Simulation summary

## Hf2Sn2PtSe10 (Cm), sheet, 1 layer
HISS+SOC results
electron affinity: 4.8 eV

## FrLiPo (P4/nmm), (100) surface, 12.9 Å film
r²SCAN results
electron affinity: 2.1 eV

## (112̄0) RbNaPb₂As₂ surface (P3m1), 8.5 Å thick film
PBEsol results
electron affinity: 3.1 eV

## (100) In₄GaP₄As surface (I4̄m2), 8.2 Å thick film
HISS+SOC results
electron affinity: 3.8 eV

## (110) pyrite-type ZnO₂ surface, 6.9 Å thick film
HSE06 results
electron affinity: 3.4 eV

## (112̄0) ordered AlP₀.₂Sb₀.₈ surface (R3m), 4.3 Å thick film
N12 results
electron affinity: 3.4 eV

## (112̄0) MgBeZnTe₃ surface (P3m1), 10.6 Å thick film
MS0 results
electron affinity: 3.2 eV

## (001) Li₃Ba₂TaN₄ surface (C2/c), 4.8 Å thick film
r²SCAN results
electron affinity: 0.9 eV

## (110) YSc₂In₂N₅ surface (I4/mmm), 9.3 Å thick film
PBEsol results
electron affinity: 3.6 eV

## RbIn₄I₅, thin (100)-oriented layer, ~11 Å thick ({310} of the parent cubic lattice), outermost In replaced by Tl
r²SCAN results
electron affinity: 2.4 eV

## Ra2TeF2 (I4/mmm), (100) surface, 4.4 Å film
HLE16 results
electron affinity: 1.7 eV

## ScSe₂, thin (001)-oriented layer, thickness ≈ 10 Å, Te substituted for the outermost Se
LDA results
electron affinity: 4.2 eV

## beta-InSe, free-standing 2D crystal, 1L
rev-vdW-DF2 results
electron affinity: 4.7 eV
experimental value: InSe (layered, R3m): electron affinity = 4.45 eV (few layers)

## (001) Ba₂HfO₄ surface (I4/mmm), 20.0 Å thick film
rVV10 results
electron affinity: 1.4 eV

## (110) ScNbO₄ surface (C2/m), 3.7 Å thick film
r²SCAN results
electron affinity: 2.9 eV

## (110) BaGeP₂ surface (I4̄2d), 5.1 Å thick film
r²SCAN results
electron affinity: 2.9 eV

## (110) Cs₅AgBr₄ surface (I4/mmm), 3.6 Å thick film
r²SCAN results
electron affinity: 1.0 eV

## Hf₄ZrS₄Se₆, free-standing 2D crystal
HSE06 results
electron affinity: 4.9 eV

## (110) Rb₂TiBr₄I₂ surface (C2/m), 12.4 Å thick film
SCAN+rVV10 results
electron affinity: 4.6 eV

## CoSb₂O₃Br₂, sulfur-for-oxygen substitution (site 2 of 2) in a sheet, substitution level 1/12
r²SCAN+rVV10 results
remark: not the ground state; doubtful
electron affinity: 4.2 eV

## (100) SrGeOSe₂ surface (P2₁2₁2₁), 4.6 Å thick film
HSE06 results
electron affinity: 2.8 eV

## SnPt₃S₂Se₆ (Pm), free-standing 2D crystal, 2-layer-thick film
HSE06+D3 results
remark: doubtful
electron affinity: 4.7 eV

## (112̄0) CsKCd₂P₂ surface (P3̄m1), 4.4 Å thick film
HSE06 results
electron affinity: 1.0 eV

## LaAt₃, bromine-for-astatine substitution (2-fold site) in a sheet, substitution level 1/24
SOGGA results
electron affinity: 3.6 eV

## NiWO4 (P21/c), (010) surface, 4.7 Å film
vdW-DF-cx results
electron affinity: 6.2 eV

## CuSO₄, nitrogen-for-oxygen substitution (1-fold site) in a sheet, substitution level 1/16
r²SCAN+D3(BJ)-ATM results
remark: not the ground state; doubtful
electron affinity: 7.4 eV

## K₂CdSiTe₄, thin (100)-oriented layer, thickness: approx. 13 Å, indexing: ordered cell, substitution: S for outermost Te
TASK results
electron affinity: 2.6 eV

## (101̄0) SrMgSe₂ surface (R3̄m), 9.5 Å thick film
LDA results
remark: doubtful: the cells may differ in a second way, such as a distortion that only some of them made, so their differences needn't come from the stated change
electron affinity: 3.8 eV

## SrPb2Te3 (P-3m1), (10-10) surface, 11.9 Å film
LDA results
electron affinity: 4.2 eV

## MgGa2Te4 (R-3m), sheet, 2 layers
r²SCAN+rVV10 results
electron affinity: 4.3 eV

## (100) Ba₂ZnAsSb surface (P2₁/m), 14.9 Å thick film
HISS results
electron affinity: 2.3 eV

## Ag2TeI6, sheet
EV93 results
electron affinity: 3.9 eV